compound & space group & system & theory & result & measured \\
\hline
Ac3BiO & Pm-3m & - & r2SCAN+rVV10 & average volume per atom 29.4 Å^3/atom & - \\
Nb$_3$O$_4$N$_2$ & P4$_2$/n & - & r2SCAN meta-GGA & crystal density 5.76 g cm⁻³; formation energy ΔE$_{cp}$ relative to the most competing phases 97 meV atom⁻¹; cohesive energy (E$_{coh}$) 6.64 eV atom⁻¹ & - \\
Ca$_2$YTh$_3$Sb$_6$ & P$\bar{3}$1m & - & r2SCAN meta-GGA & shear elastic modulus 32 GPa; modulus of elasticity 81 GPa & - \\
Hf$_4$GaSn$_2$N$_2$ & P6$_3$/mmc & - & r2SCAN meta-GGA & average volume per atom 18.0 Å^3/atom & - \\
Sr7Nb2O12 & R32 & - & r2SCAN meta-GGA & average volume per atom 15.5 Å^3/atom & - \\
Ba4NiO6 & R-3c & neutral O vacancy & r2SCAN+rVV10 & change in net spin moment caused by a single vacancy 0.00 μ_B & - \\
Cu2GeS3 & Imm2 & - & r2SCAN meta-GGA & compression modulus 82 GPa & - \\
Ba(O$_2$)$_4$ & I4/m & - & r2SCAN meta-GGA & formation enthalpy -0.58 eV atom⁻¹ & - \\
SrRuSb$_2$ & Cmcm & - & r2SCAN meta-GGA & crystal density 7.25 g cm⁻³; cohesive energy (E$_{coh}$) 3.85 eV atom⁻¹; Fermi-level density of states 0.421 per eV per atom & - \\
Hf2OsC & R-3m & (10-11) surface & r2SCAN meta-GGA & surface energy σ 2.10 J/m2 & - \\
KBeSiH5 & C2/m & - & r2SCAN meta-GGA & crystal density 1.12 g cm⁻³; formation energy ΔE$_{cp}$ relative to the most competing phases 37 meV atom⁻¹; cohesive energy (E$_{coh}$) 2.79 eV atom⁻¹ & - \\
LuMnVO4 & P4122 & - & r2SCAN meta-GGA & compression modulus 151 GPa & - \\
bixbyite In2O3 & Ia-3 & - & r2SCAN+rVV10 & compression modulus 174 GPa & bulk modulus = 184 GPa (powder, synchrotron XRD in diamond anvil cell at room temperature) \\
IrAg$_{27}$Al$_4$ & Pm$\bar{3}$m & - & r2SCAN meta-GGA & average volume per atom 16.9 Å^3/atom & - \\
trinickel boride (Ni$_3$B) & Pnma & - & r2SCAN meta-GGA & net magnetization 0.00 Bohr magnetons per atom & - \\
chrysoberyl (beryllium aluminium oxide) & - & H$_\text{i}$ & the study of a defect (r2SCAN, against HSE06's band edges) & defect formation energy for a midgap Fermi level, minimized over the allowed atomic chemical potentials 2.50 eV & - \\